Calculated properties

DFT-PBEsol run on NaCa2C6S2 (R3m) finished: calculated energy gap = 0.0 eV
DFT-HSE06 run on hexagonal BaZrTe3 (P63/mmc) finished: calculated energy gap = 0.0 eV
DFT-HSE06 run on rhombohedral Sb2TeSe2 (R3m) finished: calculated energy gap = 0.7 eV
DD-r²SCANH with spin-orbit coupling run on monoclinic ZrSn3O8 (P2/m) finished: calculated energy gap = 4.5 eV
DFT-HSE06 run on trigonal CaPbSnSe3 (P3m1) finished: calculated energy gap = 1.0 eV
DFT-r2SCAN run on Ba2CdSbO6 (Fm-3m) finished: calculated energy gap = 0.0 eV
DFT-HSE06 run on rhombohedral ZnSb2Te (R3m) finished: calculated energy gap = 0.3 eV
DFT-r2SCAN run on hexagonal W4Re2CN (P-6m2) finished: calculated energy gap = 0.0 eV
DFT-HSE06 run on TiSe3 (P21/m) finished: calculated energy gap = 0.5 eV
DFT-r2SCAN run on orthorhombic NiSc4N3 (Cmcm) finished: calculated energy gap = 0.0 eV
DFT-HSE06 run on Zn2GaPN4 (I-42m) finished: calculated energy gap = 3.3 eV
DFT-r2SCAN run on AgAuSiSe3 (Cc) finished: calculated energy gap = 2.0 eV
r²SCAN+rVV10 run on B2 HfCo (Pm-3m) finished: calculated energy gap = 0.0 eV
DFT-r2SCAN run on cubic ZnGa6SiAs8 (F-43m) finished: calculated energy gap = 0.3 eV
HSE06+D3 run on rhombohedral SiAsH (R3m) finished: calculated energy gap = 2.3 eV
DFT-r2SCAN run on trigonal LiSrCu2Sb2 (P-3m1) finished: calculated energy gap = 0.0 eV
DFT-r2SCAN run on triclinic Cu3Ge15O26 (P1) finished: calculated energy gap = 0.0 eV
DFT-HSE06 run on hexagonal WO3 (P63cm) finished: calculated energy gap = 3.5 eV [experiment: WO3 (P21/c): band gap 2.7 eV]
HSE06+D3 run on rhombohedral AgNO3 (R3c) finished: calculated energy gap = 3.8 eV
HSE06+D3 run on PdS2 (R-3m) finished: calculated energy gap = 0.5 eV [experiment: PdS2 (Pbca): band gap 0.7 eV]
r²SCAN+U run on orthorhombic CrIr2V3O12 (Imma) finished: calculated energy gap = 0.9 eV
DFT-r2SCAN run on orthorhombic TlAu2InTe4 (I222) finished: calculated energy gap = 0.5 eV
r²SCAN+rVV10 run on tetragonal Sr2NiTiO5 (P4/mmm) finished: calculated energy gap = 1.2 eV
DFT-r2SCAN run on hexagonal ScReC2 (P63/mmc) finished: calculated energy gap = 0.0 eV
r²SCAN+U run on orthorhombic RhVO4 (P21212) finished: calculated energy gap = 0.5 eV
DFT-r2SCAN run on orthorhombic NaRaH3 (Imma) finished: calculated energy gap = 2.9 eV
DFT-HSE06 run on Rb16HgZn4P8 (R-3m) finished: calculated energy gap = 1.6 eV
DFT-HSE06 run on Ca2TeSe (R-3m) finished: calculated energy gap = 2.3 eV
DFT-HSE06 run on tetragonal Ba3Dy2Zn2As2O5 (P42/mnm) (remark: 4f levels left out) finished: calculated energy gap = 0.7 eV
DFT-HSE06 run on monoclinic Cu2Al2Te3Se (C2) finished: calculated energy gap = 2.0 eV
DFT-r2SCAN run on Tm4HfN5 (I4/m) (remark: 4f levels left out) finished: calculated energy gap = 0.0 eV
DFT-HSE06 run on Ag2CuTaSe4 (P-42m) finished: calculated energy gap = 2.4 eV